{"formula": "KSnO2", "sg": "P-1", "xc": "HSE06", "computed Eg [eV]": 3.62}
{"formula": "MgHgSi2As4", "sg": "I-4", "xc": "DD-RSH-CAM with spin-orbit coupling", "computed Eg [eV]": 1.51}
{"formula": "RbAlF4", "sg": "P-62m", "xc": "HSE06", "computed Eg [eV]": 9.57}
{"formula": "CaRhGa6", "sg": "P4/mmm", "xc": "r²SCAN", "computed Eg [eV]": 0.00}
{"formula": "ScIn3S6", "sg": "I41/amd", "xc": "HSE06", "computed Eg [eV]": 1.78}
{"formula": "CuAlTeSe", "sg": "Cc", "xc": "DD-r²SCANH with spin-orbit coupling", "computed Eg [eV]": 2.30}
{"formula": "Na2Ta4O11", "sg": "R-3c", "xc": "r²SCANh", "computed Eg [eV]": 4.86, "lab value": "band gap 4.3 eV (powder)"}
{"formula": "CaGa2Sb2O7", "sg": "R32", "xc": "r²SCAN", "computed Eg [eV]": 3.56}
{"formula": "Sc2HfO5", "sg": "Cmcm", "xc": "r²SCAN", "computed Eg [eV]": 5.30}
{"formula": "Hg2CdTe3", "sg": "Imm2", "xc": "HSE06+D3", "computed Eg [eV]": 0.57}
{"formula": "Ba3Te2O9", "sg": "P63/mmc", "xc": "HSE06", "computed Eg [eV]": 4.53}
{"formula": "SrHg2Sn2", "sg": "C2/m", "xc": "r²SCAN+rVV10", "computed Eg [eV]": 0.00}
{"formula": "La2WO6", "sg": "Pmn21", "xc": "HSE06", "computed Eg [eV]": 4.36}
{"formula": "Mg2MnF6", "sg": "P-31m", "xc": "HSE06", "computed Eg [eV]": 6.15}
{"formula": "K2BeO2", "sg": "P21/c", "xc": "r²SCAN", "computed Eg [eV]": 3.74}
{"formula": "In5SnSb3Te", "sg": "P1", "xc": "HSE06", "remark": "without spin-orbit coupling", "computed Eg [eV]": 0.20}
{"formula": "Ti2In", "sg": "P-3m1", "xc": "r²SCAN", "computed Eg [eV]": 0.00}
{"formula": "Na3AlAs2", "sg": "Ibam", "xc": "HSEsol", "computed Eg [eV]": 1.62}
{"formula": "Ca2GeO4", "sg": "P-3m1", "xc": "HSE06", "computed Eg [eV]": 4.94}
{"formula": "ordered Mg0.25Hg0.5Cd0.25Se", "sg": "I-42m", "xc": "HSE06", "computed Eg [eV]": 1.13}
{"formula": "NaErTi2O6", "sg": "Pmn21", "xc": "r²SCANh", "remark": "4f levels left out", "computed Eg [eV]": 3.82}
{"formula": "Hf3Nb2Ga3", "sg": "P63/mcm", "xc": "r²SCAN", "computed Eg [eV]": 0.00}
{"formula": "KGaPH", "sg": "P3m1", "xc": "HSE06", "computed Eg [eV]": 2.84}
{"formula": "ordered CdSiAs0.5P1.5", "sg": "C2", "xc": "HSE06", "computed Eg [eV]": 1.91}
{"formula": "Li2MgTiO4", "sg": "I-4m2", "xc": "HSE06", "computed Eg [eV]": 3.55}
{"formula": "BaAl(BO3)F2", "sg": "P-62c", "xc": "r²SCANh", "computed Eg [eV]": 8.18, "lab value": "optical gap 7.52 eV (UV absorption edge)"}
{"formula": "ordered Mg0.5Zn0.5S", "sg": "P-4m2", "xc": "DD-r²SCANH with spin-orbit coupling", "computed Eg [eV]": 4.67}
{"formula": "Cu2HgIn2S5", "sg": "Cm", "xc": "HSE06", "computed Eg [eV]": 0.75}
{"formula": "sphalerite-type CdSe", "xc": "HSE06", "computed Eg [eV]": 1.52, "lab value": "band gap 1.7 eV (sphalerite, 300 K, direct)"}
{"formula": "stannite Cu2CdSiTe4", "xc": "an optimally tuned hybrid with spin-orbit coupling", "computed Eg [eV]": 1.25}
{"formula": "ZnAlPS", "sg": "R3m", "xc": "DD-r²SCANH with spin-orbit coupling", "computed Eg [eV]": 3.36}
{"formula": "Bi2O2(SO4)", "sg": "P21/c", "xc": "HSE06", "computed Eg [eV]": 4.52}